First-principles data

- orthorhombic MgAgCa$_{2}$ [Amm2]: MS-PBEl density of electronic states g(E) within roughly 0.2 eV on either side of the Fermi level 0.704 states/eV per atom, mean carrier speed at the Fermi energy 5.387 10⁵ m/s
- SrS3 [Aea2], on the lattice of BaS3: PBEsol lowest optical-branch frequency at the BZ center (negative for an imaginary mode) 22.95 cm-1
- ScHfNi [P4/nmm]: PBEsol (remark: without LO-TO splitting) highest Γ-point phonon frequency 252 cm-1
- tetragonal Ga$_{3}$Os [P4$_{2}$/mnm], (001) in-plane biaxial strain of +2.4%: r2SCAN calculated smallest direct gap 1.064 eV
- tetragonal ordered NaRbS$_{0.5}$Se$_{0.5}$ [P4mm]: AK13 conduction-band effective mass 0.61 m0
- monoclinic ordered AuInS$_{1.5}$Se$_{0.5}$ [C2]: PBEsol conduction-band effective mass 0.40 m0
- monoclinic Au$_{2}$GaScO$_{6}$ [P2/m]: evGW0@r²SCAN calculated smallest direct gap 3.018 eV
- monoclinic SnHfSe$_{2}$Te$_{2}$ [C2/m]: HSE06+D3(BJ) cell volume per atom 27.0 Å3/atom
- rhombohedral ordered LiMg$_{0.5}$Hg$_{0.5}$F$_{3}$ [R3], ε_[0001] = +3%, uniaxial: LDA (VWN) calculated E$_{gap}$ 2.83 eV
- rhombohedral SrC$_{6}$ [R$\bar{3}$m]: PBEsol calculated E$_{gap}$ 0.00 eV; vs experiment: SrC6 (P63/mmc): band gap = 0 eV (a metal, no gap)
- orthorhombic Co$_{2}$NbZr$_{2}$ [Immm], (001) in-plane biaxial strain of +3.6%: r2SCAN (remark: without LO-TO splitting) highest Γ-point phonon frequency 214 cm-1
- 8H-ZnS, (11$\bar{2}$0) in-plane biaxial strain of -0.8%: r²SCAN+D4 ε$_{∞}$ (isotropic average) 5.422, polarization-averaged long-wavelength refractive index 2.329; vs experiment: unstrained ZnS (phase not stated): electronic permittivity = 5.14 (298 K), refractive index = 2.356 (298 K)
- AgInGa4S4Se4 [P-42m]: B3LYP calculated E$_{gap}$ 1.60 eV
- cubic TlLiRb$_{2}$Cl$_{6}$ [Fm$\bar{3}$m], at the lattice parameters of Cs$_{2}$LiTlCl$_{6}$: r2SCAN calculated smallest direct gap 2.040 eV
- Ba2NF [R-3m], at 2 GPa: r2SCAN (remark: doubtful) ε$_{∞}$ (isotropic average) 4.902, polarization-averaged long-wavelength refractive index 2.214
- Ti2P [P-62m]: revTPSS density of electronic states g(E) within roughly 0.2 eV on either side of the Fermi level 1.028 states/eV per atom
- tetragonal PdSrP [I4$_{1}$md], ε_[100] = -1.5%, uniaxial: PBEsol lowest optical-branch frequency at the BZ center (negative for an imaginary mode) 103.2 cm-1
- trigonal GaHgI [P3m1]: r²SCAN+rVV10 density of electronic states g(E) within roughly 0.2 eV on either side of the Fermi level 0.027 states/eV per atom, Hill-averaged shear modulus G$_{H}$ 9.02 GPa, Hill-averaged Young's modulus 23.34 GPa, elastic stiffness c11 34.06 GPa, elastic stiffness c12 12.71 GPa, elastic stiffness c13 14.76 GPa
- wurtzite InAs [P6$_{3}$mc], (0001) in-plane biaxial strain of -1.5%: PBEsol (remark: without LO-TO splitting) highest Γ-point phonon frequency 218 cm-1; vs experiment: InAs (P63mc): highest zone-centre phonon = 217.2 cm⁻¹ (nanostructure, 78 K, Raman scattering)
- triclinic GaCl$_{3}$ [P$\bar{1}$], at 3 gigapascals: r²SCAN+D3(BJ) (remark: doubtful; without LO-TO splitting) highest Γ-point phonon frequency 455 cm-1
- Y3Co2Ga [P4/mmm]: AM05 density of electronic states g(E) within roughly 0.2 eV on either side of the Fermi level 0.619 states/eV per atom, spin polarization near E$_{F}$ 9.76 %, maximum local spin moment 0.673 μ_B
- ZnCd3Te4 [P3m1]: r2SCAN conduction-band effective mass 0.10 m0
- tetragonal SnCuRu [P4/nmm]: PET-MAD-S 1.6 (machine-learned potential) Hill-averaged shear modulus G$_{H}$ 53.15 GPa, Hill-averaged Young's modulus 142.0 GPa, elastic stiffness c11 179.9 GPa, elastic stiffness c12 117.5 GPa, elastic stiffness c13 126.4 GPa, elastic stiffness c33 205.6 GPa
- hexagonal ZnTi$_{2}$N [P6$_{3}$/mmc], ε_[1$\bar{1}$00] = +1.2%, uniaxial: MS0 density of electronic states g(E) within roughly 0.2 eV on either side of the Fermi level 0.452 states/eV per atom